DFT results

formula, symmetry, system, method, remark, result, measured
Pd3TaTi2Ge3, Amm2, "biaxial ε∥ = +3%, (100) plane", DFT-r2SCAN, -, D(E) averaged from about 0.2 eV below to about 0.2 eV above EF 0.529 states/eV per atom; strain-induced change in total energy 18.40 meV per atom; average of the two in-plane principal stresses (tension taken as positive) 5.572 GPa, -
ThGeSe, I4/mmm, -2.4% uniaxial strain along [100], SCAN, -, D(E) averaged from about 0.2 eV below to about 0.2 eV above EF 0.150 states/eV per atom, -
MoW3, R-3m, -, MACE-MPA-0 (machine-learned potential), -, cell volume per atom 15.9 Å^3/atom, -
MoW3Se12, P4, -, PBE0@PBE, -, calculated Eg (direct) 1.433 eV, -
MoNb3Se8, Pmm2, "biaxial ε∥ = -3%, (010) plane", DFT-PBE, "doubtful: the k-mesh, or the interpolation on it, may be too coarse", D(E) averaged from about 0.4 eV below to about 0.4 eV above EF 0.635 states/eV per atom, -
Rb2SeBr6, Fm-3m, on the lattice of K2SeBr6, DFT-PBEsol, -, average nearest-neighbor distance ⟨dNN⟩ 2.808 angstrom; mean distance between the rubidium site and the 12 closest atoms 3.660 angstrom, -
Nb3TaC4, Cmmm, -, DFT-PBE, -, crystal density 9.363 g cm⁻³; average nearest-neighbor distance ⟨dNN⟩ 2.236 angstrom; lattice parameter along the a axis 6.341 angstrom; cell length b 8.969 angstrom; length of lattice vector c 3.166 angstrom; mean distance between the carbon site and the 6 closest atoms 2.241 angstrom, -
TaSbS5, Pm, P = 12 GPa, DFT (LDA), -, crystal density 5.997 g cm⁻³; average nearest-neighbor distance ⟨dNN⟩ 2.286 angstrom; S-site bond distance averaged over the first neighbor shell 2.484 angstrom, -
monoclinic InSe, C2/m, -, PBE0@PBE, -, calculated energy gap 1.63 eV, InSe (phase not stated): band gap = 1.25 eV
RuCoNi2Ge4, Pm, -, DFT-PBE, -, calculated energy gap 0.00 eV, -
Zn2InAl3O8, Cm, -3% biaxial strain in the (100) plane, DFT-PBE, -, distance from Al to its farthest first-shell neighbor 2.011 angstrom; out-of-plane strain normal to (100) 2.149 %, -
anatase TiO2, -, "(001) in-plane biaxial strain of +2.4%, no out-of-plane cell relaxation", DFT-r2SCAN, -, hole effective mass (harmonic mean over directions) 1.504 m0, "unstrained TiO2 (anatase, I41/amd): hole mass = 0.8 m_e (298 K)"
Al2GaTlSb4, P-4m2, -, DFT-r2SCAN, doubtful: the gap is so narrow that the bands may be inverted, electron effective mass m* 0.10 m0, -
ZnSnTe2, -, two-dimensional structure, HSE06@PBE, -, calculated Eg (direct) 1.937 eV, -
SiO2, C2/c, -0.75% biaxial strain in the (001) plane, non-SCC DFTB (tight binding), -, cell volume per atom 13.7 Å^3/atom, unstrained SiO2 (C2/c): volume = 17.22 Å³/atom (diffraction)
Ga2In4As3Sb3, Amm2, -, DFT-r2SCAN, doubtful: it includes the strain energy of another functional's geometry, enthalpy of formation -0.02 eV atom⁻¹, -
Pd5Pt5Ba2, Cmmm, "biaxial ε∥ = -0.75%, (001) plane", DFT-PBEsol, -, lattice parameter along the a axis 5.382 angstrom; cell length b 9.384 angstrom; length of lattice vector c 8.799 angstrom; crystal density 13.32 g cm⁻³; average nearest-neighbor distance ⟨dNN⟩ 2.764 angstrom; distance from palladium to the closest atom in its first coordination shell 2.691 angstrom, -
ZrSnO4, Cmmm, "-3% biaxial strain in the (010) plane, other dimensions held", GW (G0W0 from LDA), -, calculated Eg (direct) 4.512 eV, -
AlW, P-6m2, -, DFT-r2SCAN, without LO-TO splitting, highest optical phonon frequency at Γ 380 1/cm, -
Ba2OBr2, Cmmm, -, RPBE, doubtful, hole effective mass (harmonic mean over directions) 2.250 m0, -
CsAsI4, Cmmm, -, TPSS, -, calculated energy gap 1.08 eV, -
GaAlN2, P3m1, +2% biaxial strain in the (0001) plane, DFT-PBEsol, -, electron effective mass m* 0.22 m0, -
Ge4NF4Cl, Cm, -, rVV10, -, Ge-site bond distance averaged over the first neighbor shell 2.036 angstrom, -
Ge2SSe, -, two-dimensional structure, DFT-PBEsol, -, IP 4.38 eV, -
In4PAs3, Pmm2, -, PET-MAD-S 1.6 (machine-learned potential), -, ΘD (elastic) 238.9 K, -
Ni, -, ferromagnetic (111) planes stacked antiferromagnetically, DFT-PBE, -, maximum site-projected spin moment 0.273 μB; total energy relative to the FM-initialised calculation 53.92 meV per Ni atom, "Ni (Fm-3m): ordered moment = 0.6 μB (for Ni, reduced to saturation at 0 K)"
YIn3N4, Pm-3m, -, DFT-r2SCAN, -, Voigt–Reuss–Hill shear modulus 108.5 GPa; Hill-averaged Young's modulus 269.7 GPa; single-crystal elastic constant C11 292.0 GPa; single-crystal elastic constant C12 116.3 GPa; single-crystal elastic constant C44 124.9 GPa; νH 0.243, -
β-FeB, Pnma, -, DFT-PBEsol, -, D(E) averaged from about 0.2 eV below to about 0.2 eV above EF 0.791 states/eV per atom; degree of spin polarisation around EF -70.67 %; maximum site-projected spin moment 1.259 μB, "ordered moment = 1.1 μB (for Fe, 4 K, magnetisation)"
YSr, Cmmm, -, DFT-r2SCAN, -, enthalpy of formation 0.25 eV atom⁻¹, -
Ge3Si5, Pm, under uniaxial strain of -2.4% in the [100] direction, HSEsol, -, calculated Eg (direct) 0.444 eV, -
BiAgLi2, Pm-3m, -, PET-OMAD-S (machine-learned potential), -, enthalpy of formation -0.30 eV atom⁻¹, -
Au2Te2S, -, two-dimensional structure, DFT-r2SCAN, doubtful: it includes the strain energy of another functional's geometry, enthalpy of formation 0.14 eV atom⁻¹, -